First-principles data

ceria (CeO₂), Oᵢ× defect, supercell of 24 atoms, under cerium-rich conditions by GGA-PBE => formation enthalpy 7.06 eV
NbSSe (R3m) by PET-MAD-S 1.6 (machine-learned potential) (remark: doubtful: it includes the strain energy of another functional's geometry) => E_f -1.09 eV per atom
ZrVF₆ (I4/mmm), Fᵢ× defect, vs. pure elements, 32 atoms/cell by r²SCAN+rVV10 => formation enthalpy -2.88 eV
AlRhTa2O8 (Imm2) by GGA-PBEsol => bulk modulus 238 GPa
AgCuS (Cmcm), (100)-oriented surface, film thickness 7.8 Å by GGA-PBEsol => ionization energy 5.55 eV
FeB-type HfSi (Pnma) by PET-OMat-S (machine-learned potential) => mean atomic volume 17.2 Å³ per atom [lab value: volume = 16.97 Å³/atom (diffraction)]
ZnSiP2 (R3m), (11-20) surface, 5.7 Å film by GGA-PBE (remark: doubtful: it includes the strain energy of another functional's geometry) => specific surface energy 0.63 J/m2
face-centered cubic La, (001)-oriented surface, film thickness 20.6 Å by r²SCAN => calculated band gap Eg 0.00 eV [lab value: bulk La (fcc, Fm-3m): band gap = 0 eV (a metal, no gap)]
pyrite-type PdS₂ (Pa3̄) by r²SCAN (remark: doubtful: it includes the strain energy of another functional's geometry) => E_f -0.29 eV per atom [lab value: PdS2 (Pbca): formation enthalpy = -81 kJ/mol (298 K, thermochemical tables)]
PtSSe (P3m1), N(S) defect (site 4 of 4), 25% N substitution by GGA-PBE => DOS within ~0.4 eV of EF 0.258 states/eV per atom
Ga4As3P (P-43m), Ge substituting for Ga, 1 in 16 by GGA-PBE (remark: doubtful) => substitution energy E_sub 1.35 eV
3R-WS2 (R3m), sheet, 2 layers by LDA => calculated lowest direct bandgap 1.929 eV [lab value: bulk WS2 (3R, R3m): smallest direct gap = 2.06 eV (77 K, A exciton transition energy, exciton binding not added)]
BaMgMnO3 (C2), Ga substituting for Mg, 1 in 6 by r²SCAN (remark: doubtful) => cell spin magnetic moment 0.037 μ_B, largest on-site spin moment 4.374 μ_B
MnAu2 (I4/mmm), (001) surface, 4.3 Å film by GGA-PBEsol => WF 4.86 eV
Ni₃Fe (I4/mmm), (100)-oriented surface, film thickness 3.5 Å by LDA => WF 4.72 eV
HfZrSe₂Te₂ (P3m1), V(Hf)× defect, vs. pure elements, 24 atoms/cell by r²SCAN+D3(BJ) (remark: doubtful: the cell, or its vacuum, may be too small for this result) => formation enthalpy 5.24 eV
ZnSiN₂ (R3m), (112̄0)-oriented surface, film thickness 7.6 Å by PBEsol+D3(BJ) => electron affinity χ 4.41 eV
Al2O3, (0001) film, about 9 Å thick by r²SCAN => calculated lowest direct bandgap 5.709 eV
fcc Pt by GGA-PBE => mean atomic volume 15.6 Å³ per atom [lab value: volume = 15.08 Å³/atom (diffraction)]
Cu₂SnBi (P6̄m2), Bi(Sn)× defect, 32-atom supercell by SCAN => DOS within ~0.4 eV of EF 0.357 states/eV per atom
Pb₂HfTiO₆ (Pmm2) by HSE06 => calculated band gap Eg 3.63 eV
MgTiTa₂O₈ (P2), Nb(Ta) defect (6-fold site), 1 of 4 replaced by PET-OMat-S (machine-learned potential) => substitution energy E_sub 1.18 eV
B₃N₂P (P3m1), (112̄0)-oriented surface, film thickness 8.3 Å by r²SCAN => electron affinity χ 4.31 eV
Zr₂SiGe (P2₁/m) by GGA-PBE => a 5.364 Å, b 3.858 Å, lattice parameter c 7.079 Å, density ρ 6.418 g/cm^3, average nearest-neighbor distance ⟨dNN⟩ 2.656 Å, lattice angle β of the conventional cell 90.24 degrees